First-principles data

RbCa2TaO5 in Immm; DFT (PBEsol); conduction-band effective mass: 1.03 m_0
Mg₂InN in #194; r2SCAN meta-GGA; lattice parameter a: 3.212 angstrom; unit-cell parameter c: 15.22 angstrom; density ρ: 4.334 g/cm³; mean nearest-neighbor separation: 2.392 angstrom
Mn₂SnSe₄ in #65; DFT-LDA; magnetic moment: 0.00 μB/atom
NbRh₂Hg in #139; r²SCAN+SOC; formation enthalpy: -0.34 eV/atom
AuSn2In in I4/mmm; AM05; formation enthalpy: 0.00 eV/atom
fct iron platinum, at 3 GPa; GW (G0W0 from PBEsol); mean density of states in a window of roughly ±0.2 eV centred on EF: 0.689 states/eV per atom; degree of spin polarisation around EF: -51.30 %
Ta₅Ru in #12, +1.5% uniaxial strain along [010]; PET-OMat-S (machine-learned potential); total energy per atom referenced to zero strain: 2.252 meV atom⁻¹; uniaxial tensile stress (negative in compression): 2.746 GPa
HfAgZn2 in Fm-3m; DFT (PBEsol) (remark: without LO-TO splitting); maximum zone-center phonon frequency (no LO-TO splitting): 189 cm⁻¹
SrCuO₂ in #65; PBEsol+DMFT; maximum PM-phase persistent d-shell moment: 0.166 μB; highest instantaneous on-site magnetic moment of the d electrons: 0.750 μB; quasiparticle mass enhancement 1/Z: 1.601
CaSF in #12; DFT (PBEsol) (remark: doubtful: it relaxed to a cell whose proportions differ from the given one's by over 8%); lowest zone-centre optic mode frequency (negative when imaginary): 80.19 cm⁻¹; orientationally averaged electronic relative permittivity εr,∞: 3.837; mean long-wavelength refractive index: 1.959
gallium niobate in #82, -1% uniaxial strain along [110]; WC; total energy per atom referenced to zero strain: 0.101 meV atom⁻¹; uniaxial tensile stress (negative in compression): -0.108 GPa
Sc2ZnO4 in R3m; r2SCAN meta-GGA; cell volume per atom: 12.2 A^3/atom
KInMo₂O₈ in #164; SevenNet-0 (machine-learned potential) (remark: without LO-TO splitting); maximum zone-center phonon frequency (no LO-TO splitting): 922 cm⁻¹
TaMoSSe3 in P3m1; r²SCAN+rVV10; mean density of states in a window of roughly ±0.2 eV centred on EF: 0.408 states/eV per atom
AlCl3 in R-3c; DFT (PBEsol); cell volume per atom: 20.0 A^3/atom [expt.: AlCl3 (C2/m): volume = 22.09 Å³/atom (diffraction)]
TiNbCu₄ in #71; GAM; mean density of states in a window of roughly ±0.4 eV centred on EF: 0.543 states/eV per atom